Calculated properties

hafnium mononitride (P63/mmc), uniaxial [0001] strain of +2.4% by GGA-PBEsol → a-axis lattice constant 3.116 Å, lattice parameter c 5.530 Å, theoretical density 13.75 g/cm3, average distance from each atom to its closest neighbor 2.269 Å, shortest N nearest-neighbour distance 2.269 Å, longest center-to-vertex distance in the N coordination polyhedron 2.269 Å; vs experimental value: unstrained HfN (NaCl type, Fm-3m): density 13.936 g/cm³ (powder, 302 K, X-ray diffraction)
WMo3O12, sheet, +1% uniaxial strain in its plane, at right angles to a shortest lattice vector by rev-vdW-DF2 (remark: doubtful) → work function φ 8.20 eV
Na2Li2OS (R3m) by MACE-MPA-0 (machine-learned potential) (remark: without LO-TO splitting) → top zone-centre optical mode 368 cm^-1
chalcopyrite magnesium silicon phosphide by SevenNet-0 (machine-learned potential) → volume per atom 21.2 A^3/atom; vs experimental value: volume 20.65 Å³/atom (diffraction)
paraelectric CDP by PET-MAD-S 1.6 (machine-learned potential) → volume per atom 14.5 A^3/atom; vs experimental value: volume 14.67 Å³/atom (diffraction)
Cs2SrV4O12 (P4/mmm), uniaxial [001] strain of -1.5% by GLLB-SC → CBM effective mass 3.20 m_e
rutile hafnium dioxide by GGA-PBE → energy relative to the fluorite phase -66.09 meV/atom
β-H2NiO2, relaxed from P-3m1 by r²SCAN+rVV10 → a-axis lattice constant 3.113 Å, lattice parameter c 4.429 Å, theoretical density 4.141 g/cm3, average distance from each atom to its closest neighbor 1.187 Å, d_min(Ni–any atom) 2.061 Å; vs experimental value: a = 3.12 Å (hexagonal), density 3.94 g/cm³ (X-ray)
ordered Sn0.125Si0.875 (Pm), -0.75% biaxial strain parallel to (100) by GGA-PBE → strain energy E_s 1.512 meV/atom, avg. in-plane stress (+ = tension) -1.482 GPa
GeTiO4 (F-43m), -4.5% biaxial strain in the (001) plane, other dimensions held by GGA-PBE → average distance from each atom to its closest neighbor 1.708 Å, shortest Ti nearest-neighbour distance 1.755 Å, longest center-to-vertex distance in the Ti coordination polyhedron 1.755 Å
Ga3PSb2 (Imm2), -1.2% biaxial strain parallel to (010) by MACE-MPA-0 (machine-learned potential) (remark: without LO-TO splitting) → top zone-centre optical mode 343 cm^-1
silver aluminum disulfide (I-42d), lattice fixed to that of AgAlSe2 by GGA-PBE → calculated E_g (direct) 1.476 eV; vs experimental value: AgAlS2 (I-42d): band gap 3.19 eV (the energy of the direct band-edge exciton, at 300 K, by thermoreflectance spectroscopy, on a single crystal)